Calculated properties

compound	space group	functional	remark	top zone-centre optical mode [1/cm]	experiment
ordered Sc₀.₄In₀.₆N	Imm2	DFT (r2SCAN)	without LO-TO splitting	628	-
magnesium germanium nitride	Cm	SevenNet-l3i5+D3(BJ) (machine-learned potential)	without LO-TO splitting	780	-
karrooite (magnesium dititanate)	-	DFT (r2SCAN)	without LO-TO splitting	790	highest zone-centre phonon 784 cm⁻¹ (at room temperature, by Raman spectroscopy, on a powder)
Nb₁₀MnRe	I4/mmm	hybrid DFT (HSE06)	without LO-TO splitting	259	-